Calculated properties

Ba2YRuO6 (Fm-3m) / r2SCAN / net magnetic moment: 0.00 μB per atom
TiMnCaSrO6 (P21, monoclinic) / r2SCAN+U / net magnetic moment: 0.00 μB per atom
FeBaSi4O10 (P21212, orthorhombic) / r2SCAN+U / net magnetic moment: 0.25 μB per atom
CrLi5Cl8 (Cmmm, orthorhombic) / r2SCAN+U / net magnetic moment: 0.21 μB per atom
Ir2ZnBa3O9 (P63/mmc, hexagonal) / r2SCAN / net magnetic moment: 0.00 μB per atom
gamma-sodium ferrite / r2SCAN+U / net magnetic moment: 0.00 μB per atom [measured: NaFeO2 (R-3m): saturation moment per atom 1.25 μB (in a saturating field, pulsed-field magnetization to 25 T)]
Ruddlesden-Popper Fe2Sr3O7 / r2SCAN / net magnetic moment: 0.00 μB per atom
Ir2AlSr6O12 (C2/m, monoclinic) / r2SCAN / net magnetic moment: 0.14 μB per atom
Ti9Mg3O20 (P1, triclinic) / r2SCAN+U / net magnetic moment: 0.03 μB per atom
TaVP3O12 (R3c, rhombohedral) / r2SCAN+U / net magnetic moment: 0.06 μB per atom
NpRb5O5 (C2/m, monoclinic) / r2SCAN+rVV10 / net magnetic moment: 0.00 μB per atom
MoTl2KF6 (Fm-3m, cubic) / r2SCAN+U / net magnetic moment: 0.30 μB per atom